Calculated properties

* Cr3Mn3Te8 in R-3m, P substituting for Te (next to 3 Cr and 1 Mn), 1 in 16: DFT-PBEsol substitution energy E_sub 0.32 eV
* cubic Nb6FeSn in #200, Sn-site Sb, 1 in 4: DFT-PBEsol mean density of states in a window of roughly ±0.4 eV centred on E_F 0.998 states/eV per atom, DOS spin polarization near E_F 15.05 %, net magnetic moment of the simulation cell (spin only) 2.514 Bohr magnetons, highest spin magnetic moment among all atomic sites 1.025 Bohr magnetons
* cubic Zr4CuSe4S4 in #216, (001)-oriented surface, 5.2 Å film: DFT (LDA) mean density of states in a window of roughly ±0.2 eV centred on E_F 0.498 states/eV per atom
* rhombohedral AuCrTe2 in #166, (10-10)-oriented surface, 10.3 Å film: DFT-PBEsol mean density of states in a window of roughly ±0.2 eV centred on E_F 0.292 states/eV per atom, DOS spin polarization near E_F 68.43 %, highest spin magnetic moment among all atomic sites 3.654 Bohr magnetons
* Po2Bi2S in R-3m: PET-MAD-S 1.6+D3(BJ) (machine-learned potential) frequency of the lowest Γ-point optical mode (negative values denote imaginary frequencies) 32.00 cm^-1
* Ba3V2O8 in R-3m: GW (G₀W₀@r²SCAN) computed largest spacing between adjacent energy levels near the Fermi level 6.381 eV, computed gap between the highest occupied and lowest unoccupied levels 6.381 eV [experimental value: band gap = 3.57 eV (powder, UV-vis diffuse reflectance)]
* monoclinic Co5Ni2 in #12, (001)-oriented surface, 10.8 Å film: DFT-PBEsol mean density of states in a window of roughly ±0.2 eV centred on E_F 1.043 states/eV per atom, DOS spin polarization near E_F -70.38 %, highest spin magnetic moment among all atomic sites 1.989 Bohr magnetons
* rhombohedral Hf2InC (hafnium indium carbide) in #160, Hf-site Nb (site 1 of 2), 1 in 14: DFT-PBEsol mean density of states in a window of roughly ±0.4 eV centred on E_F 0.324 states/eV per atom
* HP2-silicon disulfide, Si-site W (site 1 of 3), 1 in 12: PBEsol+SOC net magnetic moment of the simulation cell (spin only) 1.937 Bohr magnetons, highest spin magnetic moment among all atomic sites 1.167 Bohr magnetons, maximum absolute local orbital moment 0.125 Bohr magnetons
* orthorhombic FeCoSi in #62, (010)-oriented surface, 7.4 Å film: hybrid DFT (HSE06) (remark: doubtful) vacuum work function 4.46 eV
* trigonal In2GaAl3P6 in #156: hybrid DFT (HSE06) computed largest spacing between adjacent energy levels near the Fermi level 1.882 eV, computed gap between the highest occupied and lowest unoccupied levels 1.882 eV
* Ca4Al6O13 in I-43m, In substituting for Ca, 1 in 8: AM05 computed largest spacing between adjacent energy levels near the Fermi level 2.433 eV, computed gap between the highest occupied and lowest unoccupied levels 0.271 eV